Calculated properties

With DFT (PBEsol), we obtain for ZnSrO$_2$ (R$\bar{3}$m) a static dielectric constant κ of 7.
With r2SCAN meta-GGA, we obtain for RbCsBr$_2$Cl$_4$ (R$\bar{3}$m) a V/N of 32 Å3/atom.
Calculations on Sn$_4$Mg$_3$GeO$_8$ (Pm) (external pressure of 4.5 GPa) with DFT-LDA yield a calculated VBM–CBM gap of 0.3 eV.
Calculations on PdPt4Ni3 (I4/mmm) (+0.5% biaxial strain in the (110) plane) with DFT (PBEsol) yield a V/N of 13 Å3/atom.
With DFT (PBEsol), we obtain for TaCo3Si5 (Imm2) an E$_{form}$ of -0.5 eV per atom.
Calculations on UCuSb2 (P4/nmm) with DFT (PBEsol) yield a V/N of 21 Å3/atom.
With DFT (PBEsol), we obtain for PtBaS$_3$ (P6$_3$/mmc) (remark: doubtful) a m$_h$* (harmonic average over directions) of 0.765 m_e.
Calculations on FeMn$_2$Cr (Fm$\bar{3}$m) with MEAM (force field) yield a V/N of 12 Å3/atom.
Calculations on PbHgAg$_2$S$_2$Te$_2$ (Aem2) with PET-OMat-S (machine-learned potential) yield an E$_{form}$ of -0.1 eV per atom.
With r2SCAN meta-GGA, we obtain for BiNi2GaO6 (R3) (-3.6% biaxial strain in the (11-20) plane) a V/N of 10 Å3/atom.
With WC, we obtain for MnH12TeO9 (R3) (3 GPa) a magnetic moment of 0.2 μB per atom.
With DFT (PBEsol), we obtain for PbPd (Pnma) (constrained to the PdSn lattice) a density of states N(E) averaged over approximately E$_F$ ± 0.4 eV of 0.305 states/eV per atom.
When MgTe (P63mc) is measured, the volume is 32.42 Å³/atom (diffraction). Calculations on zincblende MgTe with WC yield a V/N of 34 Å3/atom.
Calculations on Au$_5$Mn$_2$Si (Pbam) with PET-OMat-S (machine-learned potential) yield a V/N of 17 Å3/atom.
Calculations on GaMnIr2 (P4/mmm) (spins up-up-down) with r2SCAN meta-GGA yield a density of states N(E) averaged over approximately E$_F$ ± 0.4 eV of 0.385 states/eV per atom, a near-E$_F$ spin polarization of 29.79 %, a highest spin magnetic moment among all atomic sites of 3.801 μB and an energy relative to the solution from a ferromagnetic initial guess of -11.43 meV per Mn atom.
Calculations on SnLiCl$_3$ (P1) with G0W0+BSE yield an index of refraction at 589 nm (excitons included) of 1.976.
With DFT-LDA, we obtain for CoNaRb$_2$H$_6$ (P$\bar{3}$m1) a V/N of 15 Å3/atom.
With r2SCAN meta-GGA, we obtain for Re$_5$WNb$_2$ (Imm2) a V/N of 16 Å3/atom.
When PbO2 (tetragonal, P42/mnm) is measured, the formation enthalpy is -0.9584 eV/atom (298 K). With RPA@r2SCAN, we obtain for fluorite-type PbO$_2$ an E$_{form}$ of -0.8 eV per atom.
With SevenNet-0 (machine-learned potential), we obtain for WTaHf$_2$C$_4$ (C2/m) an E$_{form}$ of -0.7 eV per atom.
Calculations on InAu$_2$Ni$_2$Pd (P3m1) with DFT (PBEsol) (remark: doubtful: the cells may differ in a second way, such as a distortion that only some of them made, so their differences needn't come from the stated change) yield a power reflection coefficient at 589 nm of 58.01 %, a refractive index n (λ = 589 nm) of 2.669, an extinction coefficient κ (λ = 589 nm) of 3.459, a refractive index n (λ = 193 nm) of 1.568 and an extinction coefficient κ (λ = 193 nm) of 1.680.
Calculations on H$_4$Hg$_2$N$_2$BrCl (Pmm2) (biaxially strained by -1.2% in the (001) plane) with HSE06 hybrid DFT yield a V/N of 16 Å3/atom.
Calculations on Hg2SiGe2 (Cm) with PET-OMAD-S (machine-learned potential) yield a V/N of 23 Å3/atom.
Calculations on CaSr$_2$BN$_3$ (P4/mmm) with optB88-vdW yield a calculated E$_g$ (direct) of 0.943 eV.
Calculations on VZrHfSe$_6$ (R3) with rev-vdW-DF2 yield a V/N of 23 Å3/atom.
With r2SCAN meta-GGA, we obtain for a sheet of Sb4S3Se3 (+4% biaxial strain in its plane) (remark: doubtful) an E$_{vac}$ − E$_{VBM}$ of 5.9 eV.
With GFN1-xTB (tight binding), we obtain for 1T-NbS$_2$ (-1.5% strain along [0001], no Poisson relaxation) a density of states N(E) averaged over approximately E$_F$ ± 0.2 eV of 1.118 states/eV per atom, a ⟨v$_F$⟩ of 2.059 10⁵ m/s, a total energy per atom referenced to zero strain of 2.481 meV atom⁻¹ and a stress along the uniaxial loading direction (positive for tension) of -3.443 GPa.
Calculations on PbSrGe$_2$O$_6$ (Fm$\bar{3}$m) (-1.5% strain applied along the [111] axis) with r2SCAN meta-GGA yield a calculated VBM–CBM gap of 0.5 eV.
Calculations on SbCl$_5$ (P2$_1$/c) with optPBE-vdW (remark: doubtful: it includes the strain energy of another functional's geometry) yield an E$_{form}$ of -0.8 eV per atom.
With HSE06 hybrid DFT, we obtain for SrCaPd2O6 (Amm2) (-1.6% uniaxial strain along [010]) a calculated E$_g$ (direct) of 2.198 eV.
With DFT (PBEsol), we obtain for In$_3$Pd$_4$ (I4/mmm) a V/N of 17 Å3/atom.
Calculations on In$_2$Ga$_2$Co$_3$ (R$\bar{3}$m) (biaxially strained by +1.5% in the (10$\bar{1}$0) plane) with r2SCAN meta-GGA yield a unit-cell edge length c of 19.95 Å, a mass density of 8.617 g cm⁻³, an average nearest-neighbor distance of 2.460 Å, a minimum distance from In to its nearest neighbors of 2.554 Å, a distance from indium to the furthest atom in its first coordination sphere of 3.200 Å and a strain perpendicular to the (10$\bar{1}$0) plane of -1.212 %.